Simulation summary

Calculations on chalcopyrite beryllium silicon nitride (under 10 GPa pressure) with DFT-r2SCAN yield a volume of 8.0 Å³ per atom. Measurements on BeSiN2 (Pna21) at ambient pressure find a volume of 8.36 Å³/atom (diffraction).
Calculations on MnO<sub>2</sub>Zn in P-4m2, no. 115 with DFT-HSE06 yield a total magnetic moment per atom of 1.25 Bohr magnetons per atom.
Calculations on AlLuZn in Imma, no. 74 with PET-OMAD-S (machine-learned potential) yield a volume of 18.0 Å³ per atom.
Calculations on NaLi2N9 in C2/m with DFT (LDA) yield a hole effective mass m<sub>h</sub>* harmonically averaged over directions of 2.088 m0.
With SCAN, we obtain for CTi<sub>4</sub> in Pm-3m, no. 221 an electronic density of states near the Fermi level (within about 0.4 eV) of 1.352 states/eV per atom.
With DFT-PBEsol, we obtain for Nb2Au3 in Immm (remark: without LO-TO splitting) a highest Γ-point phonon frequency of 196 cm⁻¹.
Calculations on Ba2MoO4 in I4/mmm with RPA@r²SCAN (remark: doubtful: it includes the strain energy of another functional's geometry) yield an E<sub>form</sub> of -2.65 eV/atom.
Calculations on Ga<sub>2</sub>N<sub>3</sub>Sc in Imm2, no. 44 (in the ScIn<sub>2</sub>N<sub>3</sub> lattice) with DFT-HSE06 yield a calculated band gap of 2.42 eV.
Calculations on Pt3TeS5 in Cm (+3% uniaxial strain along [010]) with r²SCAN+D3(BJ) yield a lowest optical phonon frequency at Γ (imaginary shown as negative) of 58.51 cm⁻¹.
Calculations on Sr2CaO3 in P-3m1 with DFT-PBEsol yield a Debye temperature derived from elastic moduli of 489.3 K.
With LC-ωPBE, we obtain for O<sub>2</sub>Sc<sub>2</sub>Se in P-3m1, no. 164 (under uniaxial strain of -2% in the [0001] direction) a calculated band gap of 7.26 eV.
With DFT (LDA), we obtain for AlInLa<sub>2</sub> in Fm-3m, no. 225 an electronic density of states near the Fermi level (within about 0.2 eV) of 0.525 states/eV per atom and an average Fermi velocity of 3.491 10⁵ m/s.
With GW (G₀W₀@HSE06), we obtain for rock-salt cadmium(II) sulfide ((001) biaxial strain, ε<sub>∥</sub> = +2%, ε<sub>⊥</sub> = 0) a calculated minimum vertical band gap of 2.600 eV. In experiments on unstrained CdS (P63mc), the band gap is 2.5 eV.
With DFT-PBEsol, we obtain for NiSc<sub>2</sub>Tl in P4/mmm, no. 123 a lowest optical phonon frequency at Γ (imaginary shown as negative) of 81.59 cm⁻¹.
Calculations on dimanganese arsenide (Mn<sub>2</sub>As) in P4/nmm, no. 129 with PET-OMat-S (machine-learned potential) yield a lowest optical phonon frequency at Γ (imaginary shown as negative) of 63.33 cm⁻¹.
Calculations on AuBa<sub>2</sub>In<sub>3</sub> in Cm, no. 8 ((001) biaxial strain, ε<sub>∥</sub> = +3%, ε<sub>⊥</sub> = 0) with DFT-PBEsol yield an electronic density of states near the Fermi level (within about 0.2 eV) of 0.728 states/eV per atom, an E(ε) − E(0) of 14.46 meV/atom and an average of the two in-plane principal stresses (tension taken as positive) of 2.445 GPa.
Calculations on PdPtW in Cmcm, no. 63 (+2.4% (100) biaxial strain) with DFT-PBEsol yield an electronic density of states near the Fermi level (within about 0.2 eV) of 0.622 states/eV per atom, an E(ε) − E(0) of 30.10 meV/atom and an average of the two in-plane principal stresses (tension taken as positive) of 13.02 GPa.
Calculations on Fe2P-type GePd<sub>2</sub> (+3% (0001) biaxial strain) with SevenNet-l3i5 (machine-learned potential) yield a lowest optical phonon frequency at Γ (imaginary shown as negative) of 36.47 cm⁻¹.
With BEEF-vdW, we obtain for CNbRu in P3m1, no. 156 an E<sub>form</sub> of -0.09 eV/atom.
Calculations on Pb₃ZnSTe₂Se in No. 6 with HSE03 yield a volume of 31.4 Å³ per atom.
With PET-OMat-S (machine-learned potential), we obtain for B<sub>2</sub>Ir<sub>3</sub>Y in P6/mmm, no. 191 a lowest optical phonon frequency at Γ (imaginary shown as negative) of 64.40 cm⁻¹.
Calculations on BeCs<sub>2</sub>K<sub>2</sub>Sb<sub>2</sub> in R-3m, no. 166 with DFT-r2SCAN yield a calculated band gap of 1.25 eV.
With HSE06+BSE, we obtain for As<sub>2</sub>O<sub>6</sub>Sr in C2/m, no. 12 (in the SrV<sub>2</sub>O<sub>6</sub> lattice) a lowest direct exciton binding energy of 0.676 eV, a lowest optically allowed excitonic transition energy of 3.322 eV and a n at 589 nm including e–h interaction of 1.986.
With AM05, we obtain for HgPbSe<sub>2</sub> in Pmc2<sub>1</sub>, no. 26 a hole effective mass m<sub>h</sub>* harmonically averaged over directions of 0.544 m0.
Calculations on Al<sub>3</sub>In<sub>3</sub>Mg<sub>2</sub> in C222, no. 21 with r²SCAN+rVV10+SOC yield a volume of 20.5 Å³ per atom.
With r²SCAN+rVV10, we obtain for nickel(II) orthosilicate (Ni<sub>2</sub>SiO<sub>4</sub>) in Fd-3m, no. 227 (-1.6% (110) biaxial strain) a calculated band gap of 2.29 eV.
With DFT-r2SCAN, we obtain for LaAuSbH in P3m1 a maximum zone-centre vibrational frequency of the computational cell of 1369 cm⁻¹.
Calculations on Ga3P2As in P3m1 (-1.5% biaxial strain in the (0001) plane) with DFT-r2SCAN yield a volume of 20.5 Å³ per atom.
Calculations on NSc<sub>2</sub> in I4<sub>1</sub>/amd, no. 141 with DFT-PBEsol yield a resistivity ρ at 300 K of 74.6 μΩ cm.
Calculations on Mg<sub>2</sub>O<sub>3</sub>Zn in P-6m2, no. 187 (+2% (0001) biaxial strain) with revTPSS yield a calculated minimum vertical band gap of 2.401 eV.
Calculations on W3Si2Ge4 in C2 with SevenNet-0 (machine-learned potential) yield a maximum zone-centre vibrational frequency of the computational cell of 288.9 cm⁻¹ and a mixing enthalpy with respect to P6222 WSi<sub>2</sub> and P6222 WGe<sub>2</sub> of -1.285 meV/atom.
Calculations on BaHf<sub>2</sub>O<sub>6</sub>Sr in R3, no. 146 with SevenNet-l3i5 (machine-learned potential) yield an E<sub>form</sub> of -3.31 eV/atom.